| formula | symmetry | case | experimental value | functional | remark | mean atomic volume [Å³/atom] |
|---|---|---|---|---|---|---|
| palladium | - | - | volume 14.71 Å³/atom (diffraction) | GFN1-xTB (tight binding) | - | 16 |
| In2AlSbAs2 | I-4m2 | - | - | r²SCAN | - | 28 |
| intermetallic Ti2RuCu | P4/mmm | - | - | r²SCAN | - | 14 |
| Ti2CN | R3m | - | - | r²SCAN | - | 12 |
| rock-salt barium sulfide | - | - | volume 32.58 Å³/atom (diffraction) | MACE-MPA-0+D3(BJ) (machine-learned potential) | - | 33 |
| tungsten silicide WSi | Pm-3m | - | - | GGA-PBEsol | - | 14 |
| niobium indium carbide MAX phase | P63/mmc | - | - | GGA-PBEsol | - | 15 |
| zinc-blende GaAs | F-43m | -0.5% uniaxial strain along [110] | unstrained GaAs (F-43m): volume 22.59 Å³/atom (diffraction) | WC | - | 23 |
| strontium lead selenide SrPbSe2 | P4/mmm | - | - | GGA-PBEsol | - | 29 |
| antifluorite beryllium carbide | - | -0.8% biaxial strain in the (001) plane | unstrained Be2C (Fm-3m): volume 6.77 Å³/atom (diffraction) | PET-OMAD-S (machine-learned potential) | - | 7 |
| HfNbCN | P3m1 | - | - | GGA-PBEsol | - | 11 |
| cubic lutetium dihydride | - | - | volume 10.62 Å³/atom (diffraction) | GGA-PBEsol | - | 10 |
| ordered Sn0.5Ge0.25Si0.25 | P-4m2 | +2% uniaxial strain along [001] | - | GFN1-xTB (tight binding) | - | 28 |
| L12 ScPd3 | - | - | volume 15.50 Å³/atom (diffraction) | LDA | - | 15 |
| ordered Cs0.75Na0.25I | Pm-3m | - | - | LDA | - | 49 |
| vacancy-ordered double perovskite Cs2SnCl6 | Fm-3m | +0.5% biaxial strain in the (001) plane | unstrained Cs2SnCl6 (Fm-3m): volume 30.78 Å³/atom (diffraction) | AM05 | - | 34 |
| B2 TiRu | - | at 6 GPa | TiRu (Pm-3m) at ambient pressure: volume 14.47 Å³/atom (diffraction) | r²SCAN | - | 14 |
| YGaN2 | I-42d | - | - | GGA-PBEsol | - | 13 |
| ordered Mg0.5Zn0.5Te | P-4m2 | -3% biaxial strain in the (001) plane | - | MACE-MPA-0+D3(BJ) (machine-learned potential) | - | 30 |
| CrB-type nickel monoboride | - | +3% biaxial strain in the (001) plane | unstrained NiB (Cmcm): volume 8.02 Å³/atom (diffraction) | r²SCAN | - | 8 |
| Al | Fm-3m | - | volume 16.60 Å³/atom (diffraction) | GGA-PBEsol | - | 16 |
| GaAl2P2As | P3m1 | +3% biaxial strain in the (0001) plane | - | PET-MAD-S 1.6 (machine-learned potential) | - | 22 |
| rock-salt barium selenide | - | +1% biaxial strain in the (001) plane | unstrained BaSe (Fm-3m): volume 35.94 Å³/atom (diffraction) | GGA-PBEsol | - | 36 |
| magnesium cyanamide | R-3m | - | - | GGA-PBEsol | - | 11 |
| calcium cyanamide | R-3m | - | volume 14.54 Å³/atom (diffraction) | LDA | - | 14 |
| LaIn3 | Pm-3m | - | - | GGA-PBE | - | 27 |
| intermetallic RhCuAl2 | P4/mmm | - | - | MACE-MPA-0 (machine-learned potential) | - | 13 |
| tantalum niobium carbide TaNbC | P3m1 | 1 + 1 superlattice | - | r²SCAN | - | 14 |
| antifluorite Li2S | Fm-3m | +3% biaxial strain in the (110) plane | unstrained Li2S (Fm-3m): volume 15.62 Å³/atom (diffraction) | GGA-PBEsol | doubtful | 16 |
| delafossite ScCuO2 | R-3m | - | volume 12.75 Å³/atom (diffraction) | GGA-PBEsol | - | 13 |
| indium phosphide | - | -3% uniaxial strain along [001] | unstrained InP (F-43m): volume 25.03 Å³/atom (diffraction) | GFN1-xTB (tight binding) | - | 26 |
| silicon carbide | P3m1 | +1.5% biaxial strain in the (0001) plane | unstrained SiC (R3m): volume 10.36 Å³/atom (diffraction) | PET-OMat-S (machine-learned potential) | - | 11 |